Zr₂Hf₂Ba₄S₁₁O in I4/mmm by PBE -> mean atomic volume 24.7 A^3/atom
PtPdZrHfSi₂ in Pmc2₁ by MACE-MPA-0 (machine-learned potential) -> mean atomic volume 16.4 A^3/atom
HgAg₅ScZr in Amm2 by r2SCAN -> mean atomic volume 18.9 A^3/atom
γ-InSe in R3m by SevenNet-0+D3(BJ) (machine-learned potential) -> mean atomic volume 29.8 A^3/atom
CoNiAl2 in P4/mmm by PBE -> mean atomic volume 11.9 A^3/atom
zinc-blende AlP in F-43m by PET-OMAD-S+D3(BJ) (machine-learned potential) -> mean atomic volume 20.0 A^3/atom
Al₂Ga₃P₃As₂ in Imm2 by SevenNet-l3i5 (machine-learned potential) -> mean atomic volume 21.8 A^3/atom
AlInS₃ in R32 by LDA -> mean atomic volume 19.1 A^3/atom
HgSiCSe in R3m by PBE+D3(BJ) -> mean atomic volume 20.0 A^3/atom
TiZrN₂O in Cc by MACE-MPA-0 (machine-learned potential) -> mean atomic volume 12.0 A^3/atom
AlCuAg in R3m by EAM (force field) -> mean atomic volume 15.3 A^3/atom
CeS (cerium monosulfide) in Fm-3m by MACE-MPA-0 (machine-learned potential) -> mean atomic volume 23.1 A^3/atom [measured: volume 24.11 Å³/atom (diffraction)]
alpha-GeTe in R3m by RPBE -> mean atomic volume 31.0 A^3/atom [measured: GeTe (Fm-3m): volume 26.81 Å³/atom (diffraction)]
CdPbSSe in R3m by PET-MAD-S 1.6 (machine-learned potential) -> mean atomic volume 28.9 A^3/atom
Pd2Al in Pnma by PBE -> mean atomic volume 14.8 A^3/atom
Th2CoAu3 in P-6m2 by PET-OMat-S (machine-learned potential) -> mean atomic volume 22.1 A^3/atom
Zn₃Cd₂O₅ in Imm2 by PBEsol -> mean atomic volume 13.4 A^3/atom
Pt2Mo-type VNi2 in Immm by PBEsol -> mean atomic volume 11.0 A^3/atom [measured: volume 11.57 Å³/atom (diffraction)]
Nb₄Zr₃HfN₈ in P-6m2 by PBEsol -> mean atomic volume 11.0 A^3/atom
CaSi2 in Fddd by r2SCAN -> mean atomic volume 20.6 A^3/atom [measured: CaSi2 (P-3m1): volume 22.25 Å³/atom (diffraction)]
AgCu₃Li₄S₄ in I-42m by r2SCAN -> mean atomic volume 15.2 A^3/atom
CrTiP in P-62m by PET-OMat-S (machine-learned potential) -> mean atomic volume 12.8 A^3/atom [measured: volume 12.96 Å³/atom (diffraction)]
AlGaP₂ in Pmn2₁ by GFN1-xTB (tight binding) -> mean atomic volume 21.9 A^3/atom
wurtzite boron phosphide by GFN1-xTB (tight binding) -> mean atomic volume 12.0 A^3/atom [measured: BP (F-43m): volume 11.68 Å³/atom (diffraction)]
Ru₃Fe in Pm-3m by PET-OMat-S (machine-learned potential) -> mean atomic volume 13.1 A^3/atom
Ga₃In₃Te₅Se in Pm by PBE -> mean atomic volume 27.8 A^3/atom
Sr3ZrTi2O9 in P-3m1 by PBEsol -> mean atomic volume 12.6 A^3/atom
alpha-lithium antimonide by LDA -> mean atomic volume 18.4 A^3/atom [measured: volume 19.88 Å³/atom (diffraction)]
NiCoAs₂ in P-3m1 by PBE -> mean atomic volume 14.2 A^3/atom
ZnCdO₂ in Cmmm by PBE+D3(BJ) -> mean atomic volume 14.8 A^3/atom
BaPbTi2O6 in P4/mmm by MACE-MPA-0 (machine-learned potential) -> mean atomic volume 12.8 A^3/atom
MoVN₂ in P-6m2 by PBEsol -> mean atomic volume 9.1 A^3/atom